Tl2ZnCoF6 in Fm-3m by hybrid DFT (HSE06) -> calculated E_g^dir 4.76 eV, calculated SOC-corrected band gap 4.66 eV
rhombohedral MnZr4(PO4)6 in R-3 by hybrid DFT (HSE06) -> calculated E_g^dir 5.81 eV
talc (Mg3Si4O10(OH)2) in P-1 by hybrid DFT (HSE06) -> calculated E_g^dir 7.30 eV, calculated SOC-corrected band gap 7.29 eV
monoclinic ScInCl6 in C2 by hybrid DFT (HSE06) -> calculated E_g^dir 4.86 eV, calculated SOC-corrected band gap 4.83 eV
triclinic Li3Co9O16 in P1 by hybrid DFT (HSE06) -> calculated E_g^dir 1.85 eV
CaY2Te4 in Imma by hybrid DFT (HSE06) -> calculated E_g^dir 1.19 eV, calculated SOC-corrected band gap 0.89 eV, calculated SOC-corrected minimum direct gap 0.89 eV
orthorhombic Ba4Fe2PtO10 in Cmce by hybrid DFT (HSE06) -> calculated E_g^dir 0.94 eV
tetragonal Ba2Sr2Sb2S in I4/mmm by hybrid DFT (HSE06) -> calculated E_g^dir 1.27 eV, calculated SOC-corrected band gap 1.03 eV, calculated SOC-corrected minimum direct gap 1.07 eV
tetragonal KCmMo2O8 in I-4 by hybrid DFT (HSE06) -> calculated E_g^dir 4.81 eV, calculated SOC-corrected band gap 4.21 eV
Sm(SeO3)Cl in Pnma by hybrid DFT (HSE06) (remark: 4f levels left out) -> calculated E_g^dir 6.11 eV
monoclinic CuVO3 in Cm by hybrid DFT (HSE06) -> calculated E_g^dir 2.15 eV, calculated SOC-corrected band gap 1.89 eV
C11H8Fe2O7Te2 in P-1 by r²SCAN+rVV10 -> calculated E_g^dir 2.41 eV, calculated SOC-corrected band gap 2.37 eV
monoclinic Na2Cd2PoO6 in C2/m by hybrid DFT (HSE06) -> calculated E_g^dir 2.28 eV, calculated SOC-corrected band gap 2.23 eV, calculated SOC-corrected minimum direct gap 2.31 eV
Cs3AgMn2Br8 in P-3m1 by hybrid DFT (HSE06) -> calculated E_g^dir 3.78 eV
YbZn2(PO4)2 in P-1 by hybrid DFT (HSE06) -> calculated E_g^dir 1.03 eV
trigonal Ba3PuZr2O9 in P-3m1 by hybrid DFT (HSE06) -> calculated E_g^dir 3.76 eV
KNaGa2H8 in R-3m by hybrid DFT (HSE06) -> calculated E_g^dir 6.06 eV, calculated SOC-corrected band gap 5.57 eV
tetragonal Li3PaO4 in I4/mmm by hybrid DFT (HSE06) -> calculated E_g^dir 5.17 eV, calculated SOC-corrected band gap 4.65 eV, calculated SOC-corrected minimum direct gap 4.98 eV
triclinic C15H8O4 in P-1 by hybrid DFT (HSE06) -> calculated E_g^dir 2.44 eV, calculated SOC-corrected band gap 2.34 eV
monoclinic Ba4AsPCl2 in P2/m by hybrid DFT (HSE06) -> calculated E_g^dir 1.71 eV, calculated SOC-corrected band gap 1.69 eV
BiGeTe3 in P-31m by GW (G0W0 from r²SCAN) -> calculated E_g^dir 0.83 eV, QP weight at the VBM 0.75, Z(CBM) 0.76
rhombohedral Mg2CrV3S8 in R-3m by hybrid DFT (HSE06) -> calculated E_g^dir 1.91 eV
BiCuS in P1 by hybrid DFT (HSE06) -> calculated E_g^dir 0.20 eV, calculated SOC-corrected band gap 0.00 eV
Ba2BiGa11O20 in Cm by DFT (r2SCAN) -> calculated E_g^dir 3.88 eV, calculated SOC-corrected band gap 3.62 eV
monoclinic HfTiCo2Sb2 in Pm by DFT (r2SCAN) -> calculated E_g^dir 1.24 eV, calculated SOC-corrected band gap 1.22 eV
orthorhombic RaPdCl5 in Immm by r²SCAN+rVV10 -> calculated E_g^dir 0.39 eV
cubic strontium scandate in Fd-3m by hybrid DFT (HSE06) -> calculated E_g^dir 5.73 eV, calculated SOC-corrected band gap 5.31 eV
double perovskite Sr2InSbO6 by GW (G0W0 from r²SCAN) -> calculated E_g^dir 4.18 eV, QP weight at the VBM 0.77, Z(CBM) 0.83, calculated SOC-corrected band gap 4.14 eV, calculated SOC-corrected minimum direct gap 4.19 eV [experiment: band gap = 4.2 eV (powder, diffuse reflectance), optical gap = 4.0 eV (roughly, leaving aside a weak absorption at lower energies, at room temperature, by diffuse reflectance, on a powder)]
Sr3LaMn2W2O12 in P1 by hybrid DFT (HSE06) -> calculated E_g^dir 1.34 eV
monoclinic Li3CuF7 in Cm by hybrid DFT (HSE06) -> calculated E_g^dir 0.99 eV
triclinic C6H18N4O7S2 in P-1 by hybrid DFT (HSE06) -> calculated E_g^dir 5.48 eV, calculated SOC-corrected band gap 5.44 eV
rhombohedral PbCd2UO6 in R-3 by hybrid DFT (HSE06) -> calculated E_g^dir 3.11 eV, calculated SOC-corrected band gap 2.85 eV, calculated SOC-corrected minimum direct gap 2.94 eV